DFT results

LDA run on BaMn2SbBi (space group P3m1), on the lattice of CaMn2SbBi finished: mean distance to the nearest neighbour = 2.620 Å, mean distance from the Ba site to its 6 nearest neighbours = 3.218 Å
MACE-MPA-0 (machine-learned potential) run on monoclinic Ir2Co5Ni (space group C2/m), uniaxial [100] strain of +0.8% finished: energy relative to the unstrained cell = 0.796 meV/atom, uniaxial stress, positive in tension = 2.645 GPa
PET-OMat-S (machine-learned potential) run on orthorhombic TaTi2VSi4 (space group Pmmm) finished: shear modulus (Hill average) = 54.70 GPa, Young's modulus (Hill average) = 146.4 GPa
revTPSS run on monoclinic ordered TiSi0.625Ge0.375 (space group Cm) finished: density of states within about 0.4 eV of the Fermi level = 0.554 states/eV per atom
GGA-PBE run on orthorhombic TiCoPtRu (space group Pmmm) finished: calculated band gap = 0.00 eV
GGA-PBEsol run on B2 TiRu (space group Pm-3m), +3% uniaxial strain along [001] finished: density = 8.628 g/cm³, mean distance to the nearest neighbour = 2.651 Å, shortest distance from Ru to its first shell of neighbours = 2.651 Å, longest distance from Ru to its first shell of neighbours = 2.651 Å, mean transverse strain = -0.729 %
HSE06@PBE run on CdZn5O6 (space group P3m1) finished: calculated band gap = 1.72 eV
GGA-PBEsol run on monoclinic TaVSe5 (space group Pm) finished: calculated band gap = 0.00 eV
GGA-PBE run on smithsonite (ZnCO3) (space group R-3c), -1% biaxial strain in the (10-10) plane finished: energy relative to the unstrained cell = 1.379 meV/atom
GGA-PBE run on Mg3Mn3In2 (space group C2) finished: lattice constant a = 10.53 Å, lattice constant b = 5.959 Å, lattice constant c = 10.16 Å, β of the conventional cell = 109.7 °
GGA-PBEsol run on juangodoyite (Na2CuC2O6) (space group P21/c) (remark: doubtful: it includes the strain energy of another functional's geometry) finished: energy of formation = -1.49 eV per atom
GGA-PBE run on NbReS4 (space group R3m), at 1.5 GPa finished: net moment = 0.04 μB per atom
GGA-PBEsol run on orthorhombic TaNbCN (space group Pmm2), biaxially strained by -1.2% in the (010) plane finished: lowest optical phonon at the zone centre (negative if imaginary) = 171.3 cm⁻¹
CHGNet 0.3.0 (machine-learned potential) run on 4H-strontium manganite, uniaxial [1-100] strain of +0.8% (remark: not the ground state) finished: energy relative to the unstrained cell = 0.285 meV/atom, uniaxial stress, positive in tension = 0.958 GPa
HSE run on Rb3LiGe4 (space group Pnma), on the lattice of K3LiGe4 finished: calculated band gap = 1.80 eV
GGA-PBEsol run on monoclinic ordered ZnS0.75Te0.25 (space group Cm), biaxially strained by -1% in the (001) plane finished: mean electron mass = 0.16 electron masses
PET-OMAD-S (machine-learned potential) run on tetragonal Ba2ScVN4 (space group P4mm) finished: elastic constant C44 = 33.47 GPa
GGA-PBE run on SbNb2AsO10 (space group Pm), +2.4% biaxial strain in the (001) plane finished: volume = 14.0 Å³ per atom
PBE0@PBE run on trigonal HgBe3S3Se (space group P3m1) finished: calculated band gap = 2.88 eV
optB88-vdW run on orthorhombic ReMo3S8 (space group Imm2) finished: density of states within about 0.4 eV of the Fermi level = 0.258 states/eV per atom
r²SCAN run on HfTi3Si4 (space group Pmmm) finished: lattice constant a = 3.701 Å, lattice constant b = 4.288 Å, lattice constant c = 7.642 Å, density = 5.948 g/cm³, mean distance to the nearest neighbour = 2.642 Å, shortest distance from Hf to its first shell of neighbours = 2.706 Å
LDA run on tetragonal SnWO5 (space group I4mm), pressurized to 3 GPa finished: mean electron mass = 1.24 electron masses
GW (G0W0 from PBE) run on KBr (space group Fm-3m), on the lattice of KI finished: calculated smallest direct gap = 6.781 eV [experiment: unstrained KBr (rock salt, Fm-3m): band gap 7.4 eV (mostly low-temperature values)]
GGA-PBEsol run on orthorhombic ordered Ga0.75Al0.25As0.75Sb0.25 (space group Pmm2) finished: energy of formation = -0.27 eV per atom
GGA-PBEsol run on cubic PbSrHf2O6 (space group Fm-3m) finished: shear modulus (Hill average) = 102.0 GPa, Young's modulus (Hill average) = 257.8 GPa, elastic constant C11 = 368.2 GPa, elastic constant C12 = 88.91 GPa, elastic constant C44 = 82.45 GPa
BKS (force field) run on beta-quartz silica, (10-10) in-plane biaxial strain of +2%, no out-of-plane cell relaxation finished: energy relative to the unstrained cell = 13.08 meV/atom, mean in-plane stress, positive in tension = 7.360 GPa
PET-OMat-S (machine-learned potential) run on Cd2PCl (space group P3m1) finished: bulk modulus = 25 GPa
LDA run on rhombohedral ordered Mg0.2Zn0.8O (space group R3m), biaxially strained by -0.75% in the (0001) plane finished: volume = 11.5 Å³ per atom
GGA-PBE run on Ga3PAs2 (space group Imm2) finished: lowest optical phonon at the zone centre (negative if imaginary) = 77.15 cm⁻¹
GGA-PBEsol run on C15 ScAl2 (space group Fd-3m) finished: density of states within about 0.2 eV of the Fermi level = 0.616 states/eV per atom, melting point = 1639 K [experiment: melting point 1693 K]
r²SCAN run on trigonal Al3B5N8 (space group P3m1) (remark: doubtful: it includes the strain energy of another functional's geometry) finished: energy of formation = -0.61 eV per atom
revPBE run on hexagonal InSn (space group P6_3/mmc) finished: calculated band gap = 0.00 eV [experiment: InSn (phase not stated): band gap 0 eV (a metal, no gap)]